* zinc-blende magnesium selenide (F-43m), substitutional Cr on the Mg site, x_Cr = 12.5%: DFT-PBEsol total magnetization of the cell 4 Bohr magnetons, max. atomic spin moment m_s 3.528 Bohr magnetons
* monoclinic Ir2Pt6GeSi7 (Pm): DFT-r2SCAN cell length a 5.504 angstrom, b-axis lattice constant 3.615 angstrom, unit-cell edge length c 12.06 angstrom
* rhombohedral TiCuAl2 (11-20) (R-3m), t_film = 7.1 Å: HISS (remark: doubtful: it includes the strain energy of another functional's geometry) specific surface energy 1.33 J/m^2
* cubic TiCuNiAl (F-43m): MACE-MPA-0 (machine-learned potential) TiCu2Al–TiNi2Al mixing energy (Fm-3m endmembers as reference) -2.210 meV per atom
* CaMg4Pd2 (P42/mnm), (001) surface, 11.0 Å film: DFT-r2SCAN work function Φ 3.72 eV
* Cs2ZnSnSe4 (I-42m): DFT-HSE06 C44 7.68 GPa, Poisson's ratio (Hill) 0.267, polycrystalline P-wave velocity 2.636 km/s, speed of sound (shear waves, polycrystal) 1.487 km/s, Debye temperature (elastic) 153.2 K
* trigonal In3Cu2Co2Sb3 (P3m1), substitutional Ga on the Co site (next to 1 Cu, 1 In and 6 Sb), 1-in-6 replacement: r2SCAN-L (remark: doubtful: it includes the strain energy of another functional's geometry) substitution energy E_sub 0.24 eV
* tetragonal Y3PdCu2 (P4/mmm), neutral Y-site vacancy (next to 4 Cu and 4 Pd), supercell of 24 atoms: optB88-vdW electronic density of states near the Fermi level (within about 0.4 eV) 0.745 states/eV per atom
* keithconnite (Pd20Te7), substitutional Pt on the Pd site (site 3 of 4), 1-in-20 replacement: DFT-r2SCAN electronic density of states near the Fermi level (within about 0.4 eV) 0.431 states/eV per atom
* monoclinic Fe4CoPt3 (C2/m), substitutional Ag on the Pt site (next to 4 Co and 8 Fe), 1-in-12 replacement: DFT (LDA) (remark: doubtful: the cells may differ in a second way, such as a distortion that only some of them made, so their differences needn't come from the stated change) total magnetization of the cell 55.67 Bohr magnetons, max. atomic spin moment m_s 2.790 Bohr magnetons
* tetragonal Sn4PSe3 (100) (I4/mmm), t_film = 5.8 Å: DFT-HSE06 (remark: doubtful) electronic density of states near the Fermi level (within about 0.2 eV) 0.316 states/eV per atom
* MgYPt4Al2, thin (11-20)-oriented layer, ≈9-Å-thick layer with the outermost Mg substituted by Li, indices in the ordered crystal's lattice basis: DFT-HSE06 work function Φ 4.35 eV
* trigonal Hf4Sb2AsP (11-20) (P-3m1), t_film = 5.7 Å: DFT-HSE06 (remark: doubtful: it includes the strain energy of another functional's geometry) specific surface energy 1.53 J/m^2
* triclinic Mg4SnGe3N8 (P1): DFT-HSE06 mean nearest-neighbour (NN) distance of tin for a coordination number of 4 2.040 angstrom
* wurtzite indium monophosphide (P63mc): DFT-HSE06 calculated max. energy gap near E_F 1.424 eV, calculated energy separation between the highest filled and lowest empty states 1.424 eV; vs expt.: InP (P63mc): band gap 1.42 eV (nanostructure, 300 K, photoluminescence)
* monoclinic Fe4Co3Ni3 (Pm): r2SCAN+rVV10 electronic density of states near the Fermi level (within about 0.4 eV) 0.807 states/eV per atom, DOS spin polarization near E_F -67.89 %, max. atomic spin moment m_s 2.958 Bohr magnetons
* tetragonal GaAl4P2As3 (I-4m2): HISS calculated min. direct gap 2.572 eV
* tetragonal TiCo5Al4 (101) (P4/mmm), t_film = 8.4 Å: DFT-r2SCAN (remark: doubtful) work function Φ 4.10 eV
* orthorhombic Cs4Mg2Cd2Sb3As (Fmm2): DFT-r2SCAN heat of formation -0.64 eV per atom
* GdPd2Si2 (Fmmm): DFT-HSE06 calculated band gap 0.00 eV
* monoclinic MgZr3Ni8 (Cm): DFT (LDA) electronic density of states near the Fermi level (within about 0.4 eV) 0.803 states/eV per atom
* monoclinic CoPt4Ni3Si8 (Pm), substitutional Zn on the Pt site (site 1 of 4), 1-in-8 replacement: DFT-r2SCAN substitution energy E_sub 2.48 eV
* tetragonal PtNi3 (I4/mmm): SevenNet-l3i5 (machine-learned potential) volume 12.1 Å³/atom
* triclinic SrMg2Sn4 (P-1), neutral Sr-site vacancy, supercell of 28 atoms: DFT-r2SCAN electronic density of states near the Fermi level (within about 0.4 eV) 0.336 states/eV per atom